DFT results

Calculations on Ag2 Mo3 Pt2 W1 [Pmm2, #25] with GGA-PBE yield a density of states within about 0.2 eV of the Fermi level of 0.558 states/eV per atom.
With GGA-PBE, we obtain for Al1 Ga1 In2 Sb4 [Cm, #8] a formation energy of -0.14 eV per atom.
With GGA-PBE, we obtain for Al2 Ti1 W1 [I4/mmm, #139] a density of states within about 0.2 eV of the Fermi level of 0.545 states/eV per atom, a mean Fermi velocity of 4.292 10⁵ m/s, a Drude plasma energy (mean over directions) of 4.547 eV, a Drude plasma energy (in the basal plane) of 3.903 eV, a Drude plasma energy (along c) of 5.617 eV and a resistivity times mean free path, ρλ (mean over directions) of 12.48 10⁻¹⁶ Ω m².
Calculations on zinc-blende SiSn with r²SCAN (remark: doubtful: it includes the strain energy of another functional's geometry) yield a formation energy of 0.15 eV per atom.
Calculations on zinc-blende InP [F-43m, #216] (+3.6% shear, axes [110] and [001]) with HSE06@PBE yield a calculated band gap of 0.94 eV. Measurements on unstrained InP (cubic (-43m), F-43m) find a band gap of 1.35 eV.
With r²SCAN, we obtain for Hg1 Mn2 O4 [Fddd, #70] a largest spin moment on one atom of 3.730 μB.
Calculations on Ni1 Si1 [Pnma, #62] (in the unit cell of PtSi) with LDA yield a calculated band gap of 0.00 eV.
With LDA, we obtain for Ba3 Sn2 Te7 [I4/mmm, #139] a density of states within about 0.4 eV of the Fermi level of 0.368 states/eV per atom.
With GGA-PBEsol, we obtain for Cd2 Li1 Pt1 [Fm-3m, #225] a density of 10.64 g/cm³, a mean distance to the nearest neighbour of 2.787 Å, a lattice constant a of 6.436 Å and a mean distance from the Cd site to its 8 nearest neighbours of 2.787 Å.
Calculations on Li4BaN2 [I41/amd] with PBE+D3(BJ) yield a hole mass (harmonic mean over directions) of 2.005 m_e.
Calculations on Be1 O2 Zn1 [I-42d, #122] with GGA-PBE yield a formation energy of -2.05 eV per atom.
With HSE, we obtain for Ge1 Si2 [P-3m1, #164] a calculated band gap of 0.95 eV.
Calculations on As5 In6 Sb1 [P3m1, #156] (uniaxial [0001] strain of -2%) with GFN1-xTB (tight binding) yield a volume of 29.0 Å³ per atom.
With GGA-PBE, we obtain for Zn3 Zr1 [Fm-3m, #225] a density of 7.250 g/cm³, a mean distance to the nearest neighbour of 2.775 Å, a lattice constant a of 6.409 Å and a mean distance from the Zn site to its 12 nearest neighbours of 2.918 Å.
With SevenNet-0 (machine-learned potential), we obtain for Ge3Si3N8 [C2] a formation energy of -0.56 eV per atom.
With rev-vdW-DF2, we obtain for Mo1 S2 Se2 W1 [R3m, #160] a volume of 19.4 Å³ per atom.
Calculations on Cr1 F6 Li2 [P42/mnm, #136] (uniaxial [001] strain of -0.5%) with vdW-DF-C09 yield a net magnetic moment of 0.22 μB per atom.
Calculations on GeBi2S4 [I-4m2] with GGA-PBEsol yield a density of 6.137 g/cm³, a mean distance to the nearest neighbour of 2.716 Å, a lattice constant a of 5.542 Å, a lattice constant c of 10.90 Å and a mean distance from the Bi site to its 6 nearest neighbours of 2.781 Å.
Calculations on Na2 O2 Pt1 [Immm, #71] (uniaxial [001] strain of +1.5%) with r²SCAN yield a lowest optical phonon at the zone centre (negative if imaginary) of 131.5 cm⁻¹, a mean electronic relative permittivity of 4.124 and a long-wavelength refractive index (mean over directions) of 2.031.
Calculations on Se1 Ta1 Te3 W1 [P3m1, #156] with vdW-DF (remark: doubtful: it includes the strain energy of another functional's geometry) yield a formation energy of -0.05 eV per atom.
With GGA-PBEsol, we obtain for half-Heusler LuPtSb (remark: without LO-TO splitting) a highest zone-center phonon frequency of 148 cm⁻¹.
With GGA-PBE, we obtain for HfZrMo2N4 [C2] (remark: doubtful: it includes the strain energy of another functional's geometry) a formation energy of -0.98 eV per atom.
Calculations on Bi1 Li2 Nb1 O6 [R-3, #148] (+1.6% biaxial strain parallel to (0001)) with GGA-PBEsol yield a lattice constant a of 5.294 Å, a lattice constant c of 14.10 Å, a density of 5.994 g/cm³, a mean distance to the nearest neighbour of 1.994 Å, a shortest distance from Li to its first shell of neighbours of 1.981 Å and a longest distance from Li to its first shell of neighbours of 1.981 Å.
Calculations on WTi2SnS8 [C2/m] (+2% uniaxial strain along [001], other dimensions held) with GGA-PBE yield a mean distance to the nearest neighbour of 2.442 Å, a shortest distance from Ti to its first shell of neighbours of 2.429 Å and a longest distance from Ti to its first shell of neighbours of 2.458 Å.
With GGA-PBEsol, we obtain for B1 N2 Sc1 [P3m1, #156] (remark: doubtful) a mean electron effective mass of 0.92 electron masses.
With r²SCAN, we obtain for C1 Hf1 K4 O6 [Imm2, #44] a calculated band gap of 3.82 eV.
With GGA-PBE, we obtain for Mg3 O4 Zn1 [C2/m, #12] (C2/m ordering, 46% unlike pairs) an energy relative to the C2/m order with 42% unlike pairs of -0.216 meV/atom.
With MACE-MPA-0 (machine-learned potential), we obtain for In1 O3 Sc1 [P63/mmc, #194] an elastic constant C44 of 61.71 GPa, a Poisson's ratio (Hill average) of 0.326, a longitudinal speed of sound in a polycrystal of 6.418 km/s, a transverse speed of sound in a polycrystal of 3.260 km/s and an elastic Debye temperature of 460.5 K.
Calculations on trigonal Se [P3221, #154] with GGA-PBE (remark: doubtful: it relaxed to a cell whose proportions differ from the given one's by over 8%) yield a shear modulus (Hill average) of 6.21 GPa, a Young's modulus (Hill average) of 15.06 GPa, an elastic constant C11 of 6.84 GPa, an elastic constant C12 of 1.99 GPa and an elastic constant C13 of 8.07 GPa. Measurements on it find a shear modulus of 9.2 GPa (trigonal, isotropic value for single-crystal data), a Young's modulus of 23.4 GPa (trigonal, isotropic value calculated from elastic data), a C11 of 19.8 GPa (single crystal), a C12 of 7.1 GPa (hexagonal, single crystal, 300 K) and a C13 of 25.2 GPa (trigonal, single crystal, 298 K).
With SevenNet-l3i5 (machine-learned potential), we obtain for Ag3 Ta1 Ti2 [P4/mmm, #123] a volume of 17.6 Å³ per atom.
With GGA-PBEsol, we obtain for N2 Ti1 W1 [R-3m, #166] (1.5 GPa) a change in volume of -0.426 %.
With LDA (VWN), we obtain for In1 N4 Sc1 Y2 [Cm, #8] a hole mass (harmonic mean over directions) of 0.595 m_e.